DFT results

Crystal  Space group  System  Functional  Remark  Result  observed
BaReO3  P63mc  -  MACE-MPA-0 (machine-learned potential)  doubtful: it relaxed to a cell whose proportions differ from the given one's by over 8%  bulk modulus 59 GPa  -
zinc-blende HgSe  -  -  GGA-PBEsol  -  mean distance to the nearest neighbour 2.662 Å; lattice constant a 6.147 Å; mean distance from the Se site to its 4 nearest neighbours 2.662 Å  a = 6.08 Å (zincblende)
SnGeSi6  Pm, monoclinic  +1.5% [010] uniaxial strain, lateral dimensions fixed  GGA-PBEsol  -  mean distance to the nearest neighbour 2.389 Å; shortest distance from Ge to its first shell of neighbours 2.414 Å; longest distance from Ge to its first shell of neighbours 2.574 Å  -
hexagonal close-packed Li  -  -  GGA-PBEsol  doubtful  mean Fermi velocity 7.842 10⁵ m/s  -
TaPbS2  P6_3/mmc, hexagonal  -  GGA-PBEsol  -  volume 21.2 Å³ per atom  -
ideal beta-cristobalite GeO2  Fd-3m, cubic  -  r²SCAN  -  volume 20.7 Å³ per atom  GeO2 (P42/mnm): volume = 9.22 Å³/atom (diffraction)
Sr2HfTiO6  C2/m, monoclinic  -  GGA-PBEsol  doubtful  hole mass (harmonic mean over directions) 1.747 m_e  -
Ga2PAs  Pmn2_1, orthorhombic  in the unit cell of In2PAs  r²SCAN  -  shear modulus (Hill average) 33.60 GPa; Young's modulus (Hill average) 61.03 GPa; Poisson's ratio (Hill average) -0.092; longitudinal speed of sound in a polycrystal 4.059 km/s; transverse speed of sound in a polycrystal 2.988 km/s; elastic Debye temperature 319.2 K  -
Zr2Nb6C3N5  P3m1  +3% biaxial strain in the (0001) plane  PET-MAD-S 1.6 (machine-learned potential)  -  energy relative to the unstrained cell 26.00 meV/atom; mean in-plane stress, positive in tension 11.60 GPa  -
Sn2GeSiN4  P2_1, monoclinic  in the unit cell of Zn2GeSiN4  GGA-PBE  -  computed band gap 0.15 eV  -
luzonite AlGa3As4  P-43m  -  GGA-PBEsol  -  volume 22.8 Å³ per atom  -
ZrMoN2  R-3m, rhombohedral  external pressure of 10 GPa  GGA-PBEsol  -  density of states within about 0.2 eV of the Fermi level 0.507 states/eV per atom; mean Fermi velocity 5.134 10⁵ m/s  -